r2SCAN meta-GGA gives ordered Sn0.5625Si0.4375 [Cm] a formation energy of 0.15 eV per atom.
DFT (PBE) gives MgNb2O6 [P4_2/mnm] (remark: doubtful: it includes the strain energy of another functional's geometry) a formation energy of -2.62 eV per atom. Experiment gives MgNb2O6 (Pbcn) a formation enthalpy of -2576 kJ/mol (powder, DSC heat of reaction of MgO with Nb2O5).
DFT (PBEsol) predicts that AsSbSTe2 [R3m] has a formation energy of 0.03 eV per atom.
DFT (PBEsol) predicts that GaSn11 [Cm] has a formation energy of -0.02 eV per atom.
r2SCAN meta-GGA gives Ga3Al4P7 [R3m] (R3m site ordering, fraction of unlike pairs = 43%) a formation energy of -0.65 eV per atom.
DFT (PBE) predicts that Hf2Ag [I4/mmm] (remark: doubtful: it includes the strain energy of another functional's geometry) has a formation energy of -0.16 eV per atom.
DFT (PBE) predicts that ordered Ta0.75Nb0.25P [P3m1] has a formation energy of -0.13 eV per atom.
DFT (PBEsol) gives CoPtCu [I4mm] (remark: doubtful: it includes the strain energy of another functional's geometry) a formation energy of 0.02 eV per atom.